DFT results

With LDA, we obtain for Pb4HgS5 (space group I-4m2) (remark: without LO-TO splitting) a maximum zone-center phonon frequency (no LO-TO splitting) of 260 cm-1.

With r2SCAN, we obtain for wurtzite AlP (space group P63mc) (remark: without LO-TO splitting) a maximum zone-center phonon frequency (no LO-TO splitting) of 439 cm-1.

Calculations on InGa4BN6 (space group P3m1) with MACE-MPA-0 (machine-learned potential) (remark: without LO-TO splitting) yield a maximum zone-center phonon frequency (no LO-TO splitting) of 1010 cm-1.

Calculations on Na2Cd2CTe (space group Pmm2) with PET-OMat-S (machine-learned potential) (remark: without LO-TO splitting) yield a maximum zone-center phonon frequency (no LO-TO splitting) of 572 cm-1.

With LDA, we obtain for Mo2SSe2Te (space group P3m1) (remark: without LO-TO splitting) a maximum zone-center phonon frequency (no LO-TO splitting) of 432 cm-1.

Calculations on MgZnCl4 (space group P2/m) with PBE+D3(BJ) (remark: without LO-TO splitting) yield a maximum zone-center phonon frequency (no LO-TO splitting) of 330 cm-1.

With PBE, we obtain for Na2PtO2 (space group Immm) (remark: without LO-TO splitting) a maximum zone-center phonon frequency (no LO-TO splitting) of 529 cm-1.

When ZrO2 (monoclinic, P21/c) is measured, the highest zone-centre phonon is 757 cm⁻¹ (highest Raman-active mode, Raman spectroscopy). With PBEsol, we obtain for anatase-type ZrO2 (remark: without LO-TO splitting) a maximum zone-center phonon frequency (no LO-TO splitting) of 616 cm-1.

With PBE, we obtain for Al3SbAs2 (space group P3m1) (lattice parameters set to Ga3SbAs2 values) (remark: without LO-TO splitting) a maximum zone-center phonon frequency (no LO-TO splitting) of 354 cm-1.

With PBEsol, we obtain for MgZnS2 (space group R3m) (remark: without LO-TO splitting) a maximum zone-center phonon frequency (no LO-TO splitting) of 362 cm-1.

With LDA, we obtain for NiAs-type NiTe ((0001) biaxial strain, ε = -1%) (remark: without LO-TO splitting) a maximum zone-center phonon frequency (no LO-TO splitting) of 211 cm-1.

With AM05, we obtain for KCdSb (space group P4/nmm) (+1.5% uniaxial strain parallel to [110]) (remark: without LO-TO splitting) a maximum zone-center phonon frequency (no LO-TO splitting) of 141 cm-1.

With PBEsol, we obtain for rock-salt TiC (space group Fm-3m) (+3% biaxial strain in the (111) plane) (remark: without LO-TO splitting) a maximum zone-center phonon frequency (no LO-TO splitting) of 511 cm-1.

With r2SCAN, we obtain for Al2GaN3 (space group P3m1) (remark: without LO-TO splitting) a maximum zone-center phonon frequency (no LO-TO splitting) of 850 cm-1.

With GFN1-xTB (tight binding), we obtain for Ga3Al3P5As (space group Pmm2) (remark: without LO-TO splitting) a maximum zone-center phonon frequency (no LO-TO splitting) of 401 cm-1.

Calculations on InAlSb2 (space group P3m1) (-1% uniaxial strain parallel to [11-20]) with PET-OMAD-S (machine-learned potential) (remark: without LO-TO splitting) yield a maximum zone-center phonon frequency (no LO-TO splitting) of 298 cm-1.

Calculations on CsPbCl2Br (space group P4/mmm) with PBEsol+D3(BJ) (remark: without LO-TO splitting) yield a maximum zone-center phonon frequency (no LO-TO splitting) of 150 cm-1.

Calculations on Rb2MoCl6 (space group Fm-3m) with PET-OMat-S (machine-learned potential) (remark: without LO-TO splitting) yield a maximum zone-center phonon frequency (no LO-TO splitting) of 316 cm-1.

With PBE, we obtain for AlB2-type ZrB2 ((0001) biaxial strain, ε = -1.2%) (remark: without LO-TO splitting) a maximum zone-center phonon frequency (no LO-TO splitting) of 815 cm-1.

With PBEsol, we obtain for BaSrTi2O6 (space group P4/mmm) ((100) biaxial strain, ε = +1.2%) (remark: without LO-TO splitting) a maximum zone-center phonon frequency (no LO-TO splitting) of 680 cm-1.

Calculations on Ge3Si (space group P-6m2) (-1% uniaxial strain parallel to [0001]) with PBEsol (remark: without LO-TO splitting) yield a maximum zone-center phonon frequency (no LO-TO splitting) of 459 cm-1.

With PBEsol, we obtain for a freestanding sheet of PtSe2 (remark: without LO-TO splitting) a maximum zone-center phonon frequency (no LO-TO splitting) of 237 cm-1.

With SevenNet-l3i5 (machine-learned potential), we obtain for Sc2LuAlO6 (space group R3) (remark: without LO-TO splitting) a maximum zone-center phonon frequency (no LO-TO splitting) of 646 cm-1.

As measured, Se (P3121) has a highest zone-centre phonon of 237 cm⁻¹ (Raman-active A1 mode). With PBE, we obtain for Se (space group P3_121) (remark: doubtful: it relaxed to a cell whose proportions differ from the given one's by over 8%; without LO-TO splitting) a maximum zone-center phonon frequency (no LO-TO splitting) of 228 cm-1.